{"formula": "Pd3Ag2Au3", "sg": "Immm", "xc": "r2SCAN", "unscreened plasma energy of free electrons [eV]": 5.26, "least unscreened plasma energy over polarisations [eV]": 4.89, "plasmonic quality −ε1/ε2 at 633 nm": 0.45, "sunlight absorbed by an opaque piece [%]": 35, "daylight through a 10 nm film [%]": 30, "width of hyperbolic range [eV]": 0.00}
{"formula": "Ga2Pt8LaCa", "sg": "#191", "xc": "r2SCAN", "unscreened plasma energy of free electrons [eV]": 3.81, "least unscreened plasma energy over polarisations [eV]": 3.43, "lowest plasmon [eV]": 22.51, "plasmonic quality −ε1/ε2 at 633 nm": 0.33, "sunlight absorbed by an opaque piece [%]": 38, "daylight through a 10 nm film [%]": 23}
{"formula": "Zr4SiC2S", "sg": "#187", "xc": "r2SCAN", "unscreened plasma energy of free electrons [eV]": 3.53, "least unscreened plasma energy over polarisations [eV]": 2.51, "lowest plasmon [eV]": 19.13, "plasmonic quality −ε1/ε2 at 633 nm": 0.21, "sunlight absorbed by an opaque piece [%]": 46, "daylight through a 10 nm film [%]": 32}
{"formula": "PtLuAs", "sg": "#194", "xc": "r2SCAN", "unscreened plasma energy of free electrons [eV]": 3.44, "least unscreened plasma energy over polarisations [eV]": 2.78, "lowest plasmon [eV]": 15.28, "sunlight absorbed by an opaque piece [%]": 51, "daylight through a 10 nm film [%]": 35, "width of hyperbolic range [eV]": 0.12}
{"formula": "Rh3W", "sg": "#194", "xc": "r2SCAN", "unscreened plasma energy of free electrons [eV]": 4.53, "least unscreened plasma energy over polarisations [eV]": 4.35, "lowest plasmon [eV]": 10.47, "sunlight absorbed by an opaque piece [%]": 36, "daylight through a 10 nm film [%]": 7, "width of hyperbolic range [eV]": 0.00}
{"formula": "Au4AgPd3", "sg": "#12", "xc": "r2SCAN", "unscreened plasma energy of free electrons [eV]": 6.07, "least unscreened plasma energy over polarisations [eV]": 5.03, "lowest plasmon [eV]": 22.19, "plasmonic quality −ε1/ε2 at 633 nm": 0.48, "sunlight absorbed by an opaque piece [%]": 34, "daylight through a 10 nm film [%]": 29}
{"formula": "Ni2ZrSc", "sg": "#38", "xc": "r2SCAN", "unscreened plasma energy of free electrons [eV]": 3.91, "least unscreened plasma energy over polarisations [eV]": 3.30, "lowest plasmon [eV]": 15.08, "plasmonic quality −ε1/ε2 at 633 nm": 0.06, "sunlight absorbed by an opaque piece [%]": 41, "daylight through a 10 nm film [%]": 22}
{"formula": "Al3Th", "sg": "#194", "xc": "r2SCAN", "unscreened plasma energy of free electrons [eV]": 4.54, "least unscreened plasma energy over polarisations [eV]": 4.21, "lowest plasmon [eV]": 14.47, "plasmonic quality −ε1/ε2 at 633 nm": 0.21, "sunlight absorbed by an opaque piece [%]": 34, "daylight through a 10 nm film [%]": 14}
{"formula": "PtPd2Sr4", "sg": "#166", "xc": "r2SCAN", "unscreened plasma energy of free electrons [eV]": 2.65, "lowest plasmon [eV]": 9.65, "sunlight absorbed by an opaque piece [%]": 48, "daylight through a 10 nm film [%]": 32, "width of hyperbolic range [eV]": 0.00, "mean interband ε2 from 800 to 2500 nm": 26}
{"formula": "rock-salt HfN", "sg": "Fm-3m", "xc": "r2SCAN", "unscreened plasma energy of free electrons [eV]": 9.33, "lowest plasmon [eV]": 3.57, "width of clear window above plasmon [eV]": 0.13, "plasmonic quality −ε1/ε2 at 633 nm": 11, "sunlight absorbed by an opaque piece [%]": 8, "daylight through a 10 nm film [%]": 59, "observed": "HfN (Fm-3m): plasma energy 8.09 eV (film, 295 K, Drude-Lorentz fit to published optical spectra)"}
{"formula": "PtIrTi2", "sg": "#65", "xc": "r2SCAN", "unscreened plasma energy of free electrons [eV]": 5.20, "least unscreened plasma energy over polarisations [eV]": 5.11, "lowest plasmon [eV]": 12.50, "sunlight absorbed by an opaque piece [%]": 41, "daylight through a 10 nm film [%]": 18, "width of hyperbolic range [eV]": 0.00}
{"formula": "Co3SrSi7", "sg": "#167", "xc": "r2SCAN", "unscreened plasma energy of free electrons [eV]": 2.52, "least unscreened plasma energy over polarisations [eV]": 2.05, "lowest plasmon [eV]": 17.82, "sunlight absorbed by an opaque piece [%]": 50, "daylight through a 10 nm film [%]": 19, "width of hyperbolic range [eV]": 0.00}
{"formula": "GaRh3La2", "sg": "#166", "xc": "r2SCAN", "unscreened plasma energy of free electrons [eV]": 3.74, "least unscreened plasma energy over polarisations [eV]": 3.55, "lowest plasmon [eV]": 12.78, "sunlight absorbed by an opaque piece [%]": 43, "daylight through a 10 nm film [%]": 20, "width of hyperbolic range [eV]": 0.00}
{"formula": "Au4LaGe2", "sg": "#136", "xc": "r2SCAN", "unscreened plasma energy of free electrons [eV]": 3.79, "least unscreened plasma energy over polarisations [eV]": 3.58, "lowest plasmon [eV]": 12.55, "plasmonic quality −ε1/ε2 at 633 nm": 0.12, "sunlight absorbed by an opaque piece [%]": 40, "daylight through a 10 nm film [%]": 20}
{"formula": "MgYLa2O", "sg": "#123", "xc": "r2SCAN+rVV10", "unscreened plasma energy of free electrons [eV]": 3.99, "lowest plasmon [eV]": 7.88, "plasmonic quality −ε1/ε2 at 633 nm": 0.34, "sunlight absorbed by an opaque piece [%]": 40, "daylight through a 10 nm film [%]": 27, "width of hyperbolic range [eV]": 0.00}
{"formula": "CaMg2Ge", "sg": "P4/nmm", "xc": "r2SCAN", "unscreened plasma energy of free electrons [eV]": 3.23, "least unscreened plasma energy over polarisations [eV]": 0.91, "lowest plasmon [eV]": 12.29, "sunlight absorbed by an opaque piece [%]": 47, "daylight through a 10 nm film [%]": 16, "width of hyperbolic range [eV]": 0.13}
{"formula": "WPd2Pt3", "sg": "Cmmm", "xc": "r2SCAN", "unscreened plasma energy of free electrons [eV]": 4.13, "least unscreened plasma energy over polarisations [eV]": 3.60, "sunlight absorbed by an opaque piece [%]": 34, "daylight through a 10 nm film [%]": 9, "width of hyperbolic range [eV]": 0.00, "mean interband ε2 from 800 to 2500 nm": 56}
{"formula": "ZnAuYCa", "sg": "#216", "xc": "r2SCAN", "unscreened plasma energy of free electrons [eV]": 4.97, "lowest plasmon [eV]": 12.07, "plasmonic quality −ε1/ε2 at 633 nm": 0.33, "sunlight absorbed by an opaque piece [%]": 36, "daylight through a 10 nm film [%]": 46, "mean interband ε2 from 800 to 2500 nm": 24}
{"formula": "L12 titanium trialuminide", "xc": "r2SCAN", "unscreened plasma energy of free electrons [eV]": 5.99, "lowest plasmon [eV]": 16.77, "sunlight absorbed by an opaque piece [%]": 41, "daylight through a 10 nm film [%]": 25, "mean interband ε2 from 800 to 2500 nm": 25}
{"formula": "FeZrP", "sg": "#129", "xc": "r2SCAN", "unscreened plasma energy of free electrons [eV]": 2.37, "least unscreened plasma energy over polarisations [eV]": 2.10, "lowest plasmon [eV]": 19.42, "plasmonic quality −ε1/ε2 at 633 nm": 0.11, "sunlight absorbed by an opaque piece [%]": 43, "daylight through a 10 nm film [%]": 26}
{"formula": "CuPt5W4", "sg": "#123", "xc": "r2SCAN", "unscreened plasma energy of free electrons [eV]": 5.42, "least unscreened plasma energy over polarisations [eV]": 3.76, "lowest plasmon [eV]": 14.11, "plasmonic quality −ε1/ε2 at 633 nm": 0.04, "sunlight absorbed by an opaque piece [%]": 35, "daylight through a 10 nm film [%]": 15}
{"formula": "Au4Mg2Ca", "sg": "#71", "xc": "r2SCAN", "unscreened plasma energy of free electrons [eV]": 5.45, "least unscreened plasma energy over polarisations [eV]": 5.07, "lowest plasmon [eV]": 8.71, "plasmonic quality −ε1/ε2 at 633 nm": 1.2, "sunlight absorbed by an opaque piece [%]": 28, "daylight through a 10 nm film [%]": 33}
{"formula": "Al3Ni5Ge2", "sg": "#63", "xc": "r2SCAN", "unscreened plasma energy of free electrons [eV]": 4.58, "least unscreened plasma energy over polarisations [eV]": 2.95, "lowest plasmon [eV]": 18.30, "plasmonic quality −ε1/ε2 at 633 nm": 0.02, "sunlight absorbed by an opaque piece [%]": 43, "daylight through a 10 nm film [%]": 34}
{"formula": "MoLa2C2", "sg": "#136", "xc": "r2SCAN", "unscreened plasma energy of free electrons [eV]": 2.30, "least unscreened plasma energy over polarisations [eV]": 0.99, "lowest plasmon [eV]": 14.14, "sunlight absorbed by an opaque piece [%]": 47, "daylight through a 10 nm film [%]": 24, "width of hyperbolic range [eV]": 0.00}
{"formula": "AlRhY2", "sg": "#11", "xc": "r2SCAN", "unscreened plasma energy of free electrons [eV]": 3.12, "least unscreened plasma energy over polarisations [eV]": 2.52, "lowest plasmon [eV]": 13.37, "plasmonic quality −ε1/ε2 at 633 nm": 0.60, "sunlight absorbed by an opaque piece [%]": 38, "daylight through a 10 nm film [%]": 35}
{"formula": "CaIr2SiAs", "sg": "P4/nmm", "xc": "r2SCAN", "unscreened plasma energy of free electrons [eV]": 4.11, "least unscreened plasma energy over polarisations [eV]": 2.64, "lowest plasmon [eV]": 19.69, "plasmonic quality −ε1/ε2 at 633 nm": 0.05, "sunlight absorbed by an opaque piece [%]": 45, "daylight through a 10 nm film [%]": 28}
{"formula": "Ca6As2ON", "sg": "#123", "xc": "r2SCAN", "unscreened plasma energy of free electrons [eV]": 2.71, "least unscreened plasma energy over polarisations [eV]": 2.43, "lowest plasmon [eV]": 9.34, "sunlight absorbed by an opaque piece [%]": 71, "daylight through a 10 nm film [%]": 88, "width of hyperbolic range [eV]": 0.00}
{"formula": "GaNiDy", "sg": "#62", "xc": "r2SCAN", "unscreened plasma energy of free electrons [eV]": 3.52, "least unscreened plasma energy over polarisations [eV]": 2.88, "lowest plasmon [eV]": 14.36, "plasmonic quality −ε1/ε2 at 633 nm": 0.10, "sunlight absorbed by an opaque piece [%]": 40, "daylight through a 10 nm film [%]": 28}
{"formula": "GaY3Si3", "sg": "#44", "xc": "r2SCAN", "unscreened plasma energy of free electrons [eV]": 3.22, "least unscreened plasma energy over polarisations [eV]": 2.50, "lowest plasmon [eV]": 15.01, "sunlight absorbed by an opaque piece [%]": 49, "daylight through a 10 nm film [%]": 22, "width of hyperbolic range [eV]": 0.00}
{"formula": "Ta5Ga2Sb", "sg": "Fmmm", "xc": "r2SCAN", "unscreened plasma energy of free electrons [eV]": 2.99, "least unscreened plasma energy over polarisations [eV]": 2.51, "lowest plasmon [eV]": 20.14, "sunlight absorbed by an opaque piece [%]": 45, "daylight through a 10 nm film [%]": 21, "width of hyperbolic range [eV]": 0.00}
{"formula": "ZnAu5Mg2", "sg": "#55", "xc": "r2SCAN", "unscreened plasma energy of free electrons [eV]": 7.24, "least unscreened plasma energy over polarisations [eV]": 7.04, "plasmonic quality −ε1/ε2 at 633 nm": 1.5, "sunlight absorbed by an opaque piece [%]": 18, "daylight through a 10 nm film [%]": 28, "width of hyperbolic range [eV]": 0.00}
{"formula": "Ru2Si", "sg": "#139", "xc": "r2SCAN", "unscreened plasma energy of free electrons [eV]": 6.25, "least unscreened plasma energy over polarisations [eV]": 5.04, "plasmonic quality −ε1/ε2 at 633 nm": 0.11, "sunlight absorbed by an opaque piece [%]": 37, "daylight through a 10 nm film [%]": 15, "width of hyperbolic range [eV]": 0.00}